First-principles data

PbSb2O6-type strontium metaantimonate
functional: RPBE
calculated band gap: 2.35 eV
observed: band gap 5.0 eV (powder, optical)